We ran DFT (PBEsol) on Mn3Cu3Se8 (R-3m, no. 166) (two-up, one-down spin sequence) and found that its net magnetic moment is 0.16 μB per atom.

Measurements on Kr (solid) find a band gap of 11.6 eV (ionization to conduction band bottom). When Kr (Fm-3m) is calculated with DD-RSH-CAM, the calculated band gap is 12.54 eV.

When ZrV2O6 (Cm, no. 8) (parallel spins) is calculated with AM05, the net magnetic moment is 0.22 μB per atom.

When FeSi5 (I4/mcm, no. 140) (-3% biaxial strain parallel to (001)) is calculated with AM05, the calculated band gap is 0.00 eV.

When MgCdGe2O4 (Pmm2, no. 25) is calculated with r²SCAN+rVV10, the calculated smallest direct gap is 0.701 eV.

We ran r2SCAN meta-GGA on Ca2CO4 (Pnma, no. 62) and found that its density is 3.022 g/cm³, its mean distance to the nearest neighbour is 1.656 Å, its lattice constant a is 10.74 Å, its lattice constant b is 6.775 Å, its lattice constant c is 4.719 Å and its mean distance from the C site to its 4 nearest neighbours is 1.415 Å.

When ScO2 (C2/m, no. 12) (+1.2% biaxial strain parallel to (001)) is calculated with HSE12, the volume is 10.6 Å³ per atom.

When TaTi2S2Se4 (Cm) (-1.5% biaxial strain in the (001) plane) is calculated with HSE06+D3(BJ), the density of states within about 0.2 eV of the Fermi level is 0.316 states/eV per atom.

We ran DFT (PBEsol) on PuGa (I4/mmm, no. 139) (+2.25% uniaxial deformation along [110], cell otherwise fixed) and found that its density of states within about 0.2 eV of the Fermi level is 2.338 states/eV per atom, its spin polarisation near the Fermi level is 81.92 %, its largest spin moment on one atom is 5.268 μB, its energy relative to the unstrained cell is 3.366 meV/atom and its uniaxial stress, positive in tension is 2.522 GPa.

When CrAl3 (I4/mmm, no. 139) is calculated with PBEsol+DMFT, the largest lasting moment of a d shell in the paramagnet is 1.687 μB and the largest instantaneous moment of a d shell is 2.501 μB.

We ran r2SCAN meta-GGA on W4ReMo3Sn4 (Amm2, no. 38) (-0.75% biaxial strain parallel to (100)) and found that its volume is 18.4 Å³ per atom.

When ScNb3C2P2 (P3m1, no. 156) is calculated with vdW-DF3-opt1, the density of states within about 0.2 eV of the Fermi level is 0.235 states/eV per atom.

When PbB2Se4 (I422, no. 97) is calculated with AM05 (remark: doubtful), the hole mass (harmonic mean over directions) is 0.414 m_e.

When SrAuAl2Ge (I4mm, no. 107) is calculated with mBEEF, the volume is 20.8 Å³ per atom.

When Rb2LaYO4 (P2/m, no. 10) is calculated with mBJ, the calculated band gap is 4.84 eV.

We ran DFT (PBEsol) on geikielite (MgTiO3) (R-3, no. 148) (uniaxial [0001] strain of -4.5%) and found that its energy relative to the unstrained cell is 15.54 meV/atom and its uniaxial stress, positive in tension is -10.69 GPa.

When BaCa2CdSi2O8 (P-3m1, no. 164) (lattice parameters set to BaCa2MgSi2O8 values) is calculated with r2SCAN meta-GGA, the calculated band gap is 5.34 eV.

We ran DFT (PBEsol) on NaO2Br (C2/c, no. 15) and found that its lowest optical phonon at the zone centre (negative if imaginary) is 60.77 cm⁻¹, its mean electronic relative permittivity is 3.558 and its long-wavelength refractive index (mean over directions) is 1.886.

When Ba2SrCaTe4 (P2/m, no. 10) is calculated with r2SCAN meta-GGA, the volume is 39.5 Å³ per atom.

We ran TASK on TiMo3Se6Te2 (Imm2, no. 44) and found that its calculated band gap is 0.00 eV.

When SnBr2 (Pnma) is measured, the band gap is 3.4 eV (powder, 300 K, diffuse reflectance). We ran r2SCAN meta-GGA on SnBr2 (Pnma, no. 62) and found that its calculated smallest direct gap is 2.751 eV.

Measurements on unstrained C6H6BFO2 (P21/c) find a volume of 10.13 Å³/atom (294 K, diffraction). When C6H6BFO2 (P21/c, no. 14) (-1% biaxial strain parallel to (010)) is calculated with r²SCAN+D3(BJ), the volume is 9.1 Å³ per atom.

When SrCd2InGe (I4mm, no. 107) is calculated with HSE06 hybrid DFT (remark: doubtful: it includes the strain energy of another functional's geometry), the formation energy is -0.34 eV per atom.

When Pb3CdSe4 (P4/mmm, no. 123) (-4.5% uniaxial deformation along [110], cell otherwise fixed) is calculated with MS2, the calculated band gap is 0.00 eV.